Calculated properties

9R-RuBaO$_{3}$ (space group R-3m, #166), under uniaxial strain of -1.2% in the [11-20] direction by DFT (PBEsol) (remark: without LO-TO splitting) => ω$_{max}$(Γ) 683 cm-1 [expt.: unstrained RuBaO3 (9-layer polytype, R-3m): highest zone-centre phonon 625 cm⁻¹ (single crystal, 300 K, Raman scattering)]
tetragonal GaHfSb (space group P4/nmm, #129) by DFT-LDA => N(E) within ~0.4 eV of E$_{F}$ 0.726 states/eV per atom